Simulation summary

## Y3GeN3O2 (space group Fmm2), +0.75% biaxial strain in the (001) plane
HSE06@PBE results
theoretical band gap: 3.62 eV

## HfNBr, 2D sheet
HSE06 results
electron affinity: 3.70 eV

## spinel Al2CdO4
LDA results
theoretical band gap: 2.84 eV

## Cd3STe2 (space group I-4m2), +2% biaxial strain in the (100) plane, other dimensions held
HSE06 results
theoretical smallest direct gap: 1.186 eV

## RuSi (space group F-43m)
PBE results
energy relative to the P213 structure: 919.8 meV/atom

## CdZnSeTe (space group R3m), +1.6% biaxial strain in the (0001) plane
PBE results
energy relative to the unstrained cell: 3.776 meV/atom
mean in-plane stress, positive in tension: 1.330 GPa

## TiZrPb2O6 (space group P4/mmm)
r2SCAN+rVV10 results
theoretical band gap: 2.69 eV

## GaBNAs (space group P3m1), lattice fixed to that of AlBNAs
rev-vdW-DF2 results
mean distance to the nearest neighbour: 2.086 Å
mean distance from the Ga site to its 9 nearest neighbours: 2.732 Å

## ZnMgTe2 (space group Cm)
MACE-MPA-0 (machine-learned potential) results
energy of formation: -0.69 eV per atom

## GeSb2Se2Te2, 2D sheet, in-plane strain: -1.5%, biaxial
PBEsol results
remark: doubtful
electron affinity: 5.10 eV

## cubic AlKO2
HSE06@PBE results
theoretical smallest direct gap: 4.521 eV

## B2 WMo (space group Pm-3m), -4.5% uniaxial strain along [111], other dimensions held
PBE results
remark: without LO-TO splitting
top optical phonon: 222 cm⁻¹

## rhombohedral InSe, at p = 3 GPa
PBE+D3(BJ) results
volume: 27.0 Å³ per atom

## Sn2ZnCdO6 (space group R3), ordered R3 structure with 77% unlike-atom pairs
MACE-MPA-0+D3(BJ) (machine-learned potential) results
energy of formation: -1.68 eV per atom

## VMoNb2O8 (space group Pm), -2% axial strain in the [100] direction
PBEsol results
volume: 11.0 Å³ per atom

## Sc2PCl (space group Fmmm), at p = 3 GPa
r2SCAN results
density of states within about 0.2 eV of the Fermi level: 0.635 states/eV per atom

## SbBiSe2Te (space group R3m)
r2SCAN+D3(BJ) results
bulk modulus: 33 GPa
measured: SbBiSe2Te (alloy, R-3m): bulk modulus = 46.5 GPa (high-pressure X-ray diffraction)

## MgSnN2 (space group I-42d)
GW (G0W0@PBE) results
theoretical band gap: 1.88 eV
measured: MgSnN2 (alloy, Fm-3m): band gap = 2.3 eV

## ScK3Cl6 (space group Fm-3m)
B3LYP results
theoretical band gap: 5.92 eV

## V2AgLaO6 (space group P4/mmm), at p = 4 GPa
PET-OMat-S (machine-learned potential) results
volume: 11.5 Å³ per atom

## Ni3PtRu3Ge4 (space group P3m1), -2.25% equibiaxial strain in (0001), other strain components zero
RPBE results
density of states within about 0.4 eV of the Fermi level: 0.671 states/eV per atom

## InNa3F6 (space group Fm-3m)
HSEsol results
theoretical band gap: 6.92 eV

## SnBaO3 (space group R-3c)
PBE results
energy relative to the Imma structure: 0.00 meV/atom

## Sn11Si (space group Cm)
r2SCAN results
volume: 33.9 Å³ per atom

## Pt2GeSi (space group Pmma), +3% biaxial strain in the (001) plane, other dimensions held
PET-OMat-S (machine-learned potential) results
energy relative to the unstrained cell: 24.87 meV/atom
mean in-plane stress, positive in tension: 7.832 GPa

## CrVSe2Te2 (space group P-6m2)
PBE results
net moment: 0.36 μB per atom

## InAg (space group P3m1), uniaxially strained by +1.6% along [0001], zero transverse strain
revPBE results
remark: doubtful
density of states within about 0.2 eV of the Fermi level: 0.333 states/eV per atom

## AlLiC (space group P6_3/mmc)
PBE results
elastic constant C13: 16.85 GPa
elastic constant C33: 44.93 GPa
elastic constant C44: 40.81 GPa
Poisson's ratio (Hill average): 0.227
longitudinal speed of sound in a polycrystal: 8.059 km/s
transverse speed of sound in a polycrystal: 4.791 km/s

## NbTaLi2O6 (space group C2/c)
PBE results
hole mass (harmonic mean over directions): 1.633 m_e
energy relative to the C2 order: -0.247 meV/atom

## In2PtLi (space group Fm-3m)
r2SCAN results
volume: 17.5 Å³ per atom

## LuAlO3 (space group R3c)
PBE results
lattice constant a: 5.235 Å
lattice constant c: 13.04 Å
density: 8.049 g/cm³
mean distance to the nearest neighbour: 1.949 Å
measured: LuAlO3 (perovskite, Pnma): density = 8.34 g/cm³ (single crystal)

## MnCoNi6 (space group Pmm2), +3% uniaxial strain along [001]
PBE results
volume: 11.3 Å³ per atom